DFT results

crystal, symmetry, system, method, remark, result, expt.
Ba6Cr2W3O18, #166, -, r2SCAN, -, largest spin moment on one atom 2.800 μB, -
Mn5O8, #12, -, RPBE, -, largest spin moment on one atom 4.083 μB, "ordered moment = 2.4 μB (for Mn, 9 K, neutron powder diffraction)"
La2FeScO6, #123, under 10 GPa, PBEsol, doubtful, largest spin moment on one atom 2.149 μB, -
fluorite PrO2, Fm-3m, -, HSE03, -, largest spin moment on one atom 1.277 μB, "ordered moment = 0.6 μB (for Pr, low temperature, approximate value)"
Bi2FeAlO6, #146, ε_biax = +2.4% in the (11-20) plane, revTPSS, -, largest spin moment on one atom 3.977 μB, -
SrMnS3, P63mc, -, r2SCAN, -, largest spin moment on one atom 3.075 μB, -
Li5VP2O9, I4/mcm, -0.5% biaxial strain in the (100) plane, PBE, -, "largest spin moment on one atom 1.839 μB; energy relative to the unstrained cell 0.385 meV/atom; mean in-plane stress, positive in tension -0.857 GPa", -
Cd2MnO4, #142, -, r2SCAN, -, largest spin moment on one atom 2.880 μB, -